DFT results

Within PBE+D3, H1 Li1 S1 (No. 40) is found to have a mean atomic volume of 15.3 Å^3/atom. Experiment gives it a volume of 15.90 Å³/atom (diffraction).
C1 In2 Te1 (No. 160) (+2% biaxial strain in the (0001) plane) was studied in DFT-PBEsol, where its mean atomic volume equals 25.1 Å^3/atom.
Within PET-OMat-S (machine-learned potential), Nb1 O6 Zr2 (No. 164) (+2.4% biaxial strain in the (0001) plane) is found to have a mean atomic volume of 11.3 Å^3/atom.
Al3P2As (P3m1) was studied in MS2, where its mean atomic volume equals 21.3 Å^3/atom.
Within EAM (force field), Ag (No. 225) is found to have a mean atomic volume of 17.1 Å^3/atom. Experiment gives Ag (Fm-3m) a volume of 17.05 Å³/atom (293 K, diffraction).
rhombohedral WS2 was studied in PET-OMAD-S+D3(BJ) (machine-learned potential), where its mean atomic volume equals 16.5 Å^3/atom. Experimentally, WS2 (R3m) has a volume of 17.74 Å³/atom (diffraction).
Within r²SCAN+rVV10, Pt1 S4 W1 (No. 10) (at 1 GPa) is found to have a mean atomic volume of 18.7 Å^3/atom.
Within DFT-PBEsol, Ge6 S1 Se2 Te3 (No. 12) (at 3 GPa) is found to have a mean atomic volume of 22.0 Å^3/atom.